compound	space group	method	result	experiment
CsCN5	P2_1/c, #14	DFT (r2SCAN)	V/N 16.4 Å3/atom	volume 16.35 Å³/atom (293 K, diffraction)
Ba4CdRe2O12	R3m, #160	hybrid DFT (HSE06)	theoretical bandgap 3.33 eV	-
Ca3YGa4	P4/mmm, #123	DFT (r2SCAN)	V/N 23.8 Å3/atom	-
Zr2FeSb	P2_1/m, #11	DFT (r2SCAN)	electric field gradient V_zz at Fe -2.67 ×10²¹ V/m²; electric field gradient asymmetry η at the iron nucleus 0.46; electric field gradient V_zz at Sb 2.42 ×10²¹ V/m²; electric field gradient asymmetry η at the antimony nucleus 0.83; unsigned quadrupole coupling constant (QCC) of Sb 31.8 MHz; highest zero-field quadrupole resonance frequency of the Sb nuclei 8.64 MHz	-